DFT results

Within vdW-DF-cx, the point defect S$_{Se}$ in Hg$_{4}$Te$_{3}$Se [P-43m, #215] (1-in-4 replacement) is found to have a calculated electronic gap between occupied and empty levels of 0.000 eV.
Within r2SCAN, Zr$_{2}$CN [P4/mmm, #123] is found to have an electronic density of states near the Fermi level (within about 0.4 eV) of 0.237 states/eV per atom.
Within r2SCAN, the α-NaFeO2-type potassium bismuth sulfide (10-10) surface (film 4.8 angstroms in thickness) is found to have a CBM depth below vacuum of 3.43 eV.
Within MEAM (force field), MnFe2Co [P2/m] is found to have a bulk modulus B of 181 GPa.
The point defect Se$_{P}$ (site 2 of 3) in Sn$_{2}$PbZn$_{3}$P$_{6}$ [P-4m2, #115] (1-in-12 replacement) was studied in PBE, where its calculated electronic gap between occupied and empty levels equals 0.000 eV.
Cl substituting for C (site 2 of 2) in Hf4C3N [R-3m] (1 in 12) was studied in r2SCAN, where its electronic density of states near the Fermi level (within about 0.4 eV) equals 0.220 states/eV per atom.
Experiment gives CdTe (wurtzite, P63mc) a band gap of 1.53 eV (nanostructure, micro-photoluminescence). the wurtzite cadmium telluride (10-10) surface (film 4.0 angstroms in thickness) was studied in MS2, where its calculated minimum direct band gap equals 1.944 eV.
Within PBEsol, the ZrHfSe$_{4}$ (100) surface [I-4m2, #119] (film 5.3 angstroms in thickness) is found to have a mean NN distance of 2.528 Å, a film thickness t from the outermost nuclear positions of 3.378 Å and a smallest interatomic separation of 2.471 Å.
The point defect Vac$_{Cd}^{0}$ (site 2 of 6) in Cd$_{6}$SSe$_{2}$Te$_{3}$ [P3m1, #156] (supercell size: 36 atoms, reference: pure elements) was studied in PBEsol, where its E$_{f}$ equals 2.73 eV.
the GaZn$_{2}$Ni$_{3}$ (110) surface [P4/mmm, #123] (film 5.9 angstroms in thickness) was studied in PBE, where its mean NN distance equals 2.451 Å, its film thickness t from the outermost nuclear positions equals 4.547 Å and its smallest interatomic separation equals 2.373 Å.
In the lab, bulk AlN (zinc blende, F-43m) shows a band gap of 5.34 eV (indirect). Within HSE06@PBE, the (110) surface of AlN [F-43m] (7.7 Å film) is found to have a calculated electronic band gap of 3.61 eV.
A sheet of BiSbI6 [R3] (1 layer) was studied in HSE06@PBE, where its valence band maximum below the vacuum level equals 6.59 eV.
Within PBEsol, the beta-NaFeO2-type zinc germanium nitride (100) surface (film 8.3 angstroms in thickness) is found to have a CBM depth below vacuum of 4.49 eV.
Experimentally, bulk Al2O3 (θ, C2/m) has a band gap of 7.4 eV. Within r²SCAN+D4, the θ-aluminium oxide (001) surface (film 21.9 angstroms in thickness) is found to have a calculated electronic band gap of 3.62 eV.
Fe substituting for W in a sheet of VWS2Se2 (25% Fe) was studied in r2SCAN (remark: doubtful), where its electronic density of states near the Fermi level (within about 0.4 eV) equals 0.287 states/eV per atom.
The point defect Sb$_{Ge}$ in ilmenite-type zinc metagermanate (1-in-8 replacement) was studied in PBEsol+D3 (remark: doubtful: it includes the strain energy of another functional's geometry), where its substitution energy equals 2.89 eV.
the ZnHgMgTe$_{3}$ (11-20) surface [P3m1, #156] (film 9.0 angstroms in thickness) was studied in PBEsol, where its γ$_{surf}$ equals 0.25 J/m².
Within PBEsol, MoHfAs$_{2}$ [Imm2, #44] (remark: doubtful: the average over energy may be far from the value at the Fermi level itself, and can even change the other way) is found to have an electronic density of states near the Fermi level (within about 0.4 eV) of 0.276 states/eV per atom.
In the lab, undoped Si3N4 (amorphous) shows a band gap of 5.0 eV (stoichiometric). S substituting for N in willemite-II Si3N4 [I-43d] (1 in 16) was studied in PBE, where its calculated widest gap in the density of states around E$_{F}$ equals 2.944 eV and its calculated electronic gap between occupied and empty levels equals 0.000 eV.
Experimentally, WS2 (R3m) has an optical gap of 2.0 eV (nanostructure, 1 layer, 295 K, photoluminescence). Within LDA (VWN), a sheet of 3R-WS2 [R3m] (3 layers) is found to have a calculated electronic band gap of 1.07 eV.
Within PBEsol, the AlGa$_{2}$P$_{3}$ (100) surface [I-4m2, #119] (film 5.8 angstroms in thickness) is found to have a γ$_{surf}$ of 0.98 J/m².
Within LDA, the point defect Se$_{W}^{0}$ (next to 6 Se) in W$_{2}$SSe$_{3}$ [P3m1, #156] (cell size N$_{atoms}$ = 24) (remark: doubtful) is found to have a total spin magnetic moment of the cell of 0.125 μ_B and a maximum local spin moment of 0.023 μ_B.
The point defect Sb$_{Te}$ (site 3 of 3) in WNbSTe$_{3}$ [P3m1, #156] (1-in-12 replacement) was studied in r²SCAN+rVV10, where its substitution energy equals 0.83 eV.
Experimentally, GaSe (P63mc) has a band gap of 2.3 eV (film, 3 layers, 77 K, scanning tunnelling spectroscopy). A 2D form of 4H-gallium(II) selenide (2 ML) was studied in HSE06+D3(BJ), where its calculated electronic band gap equals 2.34 eV.
the RbCsO$_{2}$ (100) surface [Imm2, #44] (film 10.5 angstroms in thickness) was studied in HSE06@PBE, where its calculated electronic band gap equals 2.35 eV.
W2CrMoO12 [Imm2] was studied in PBEsol (remark: doubtful: the cell and its end members may not have kept one structure), where its mixing energy relative to WMoO$_{6}$ and WCrO$_{6}$ in the Imma structure equals 4.641 meV/atom.
Within PBEsol, a sheet of TaNb3S8 is found to have an electron work function of 6.11 eV.
The point defect Pd$_{Ag}$ in elemental silver (1-in-27 replacement) was studied in PBE, where its electronic density of states near the Fermi level (within about 0.4 eV) equals 0.340 states/eV per atom.
BaCaRu2O6 [Fm-3m, No. 225] was studied in MACE-MPA-0 (machine-learned potential), where its cell volume per atom equals 12.8 Å^3/atom.
Within PBEsol, the fluorite-type cobalt disilicide (111) surface [Fm-3m, #225] (film 18.6 angstroms in thickness) (remark: doubtful: it includes the strain energy of another functional's geometry) is found to have a γ$_{surf}$ of 1.70 J/m².
WHfN$_{2}$ [P-6m2, #187] was studied in PBE, where its unit-cell edge length a equals 2.947 Å, its unit-cell parameter c equals 5.898 Å, its density equals 14.61 g cm⁻³, its mean NN distance equals 2.211 Å and its smallest interatomic separation equals 2.168 Å.
Measurements on ZnTe (cubic, F-43m) find an electron affinity of 3.5 eV. Within PBEsol, the (110) surface of ZnTe [F-43m] (6.4 Å film) is found to have a CBM depth below vacuum of 3.77 eV.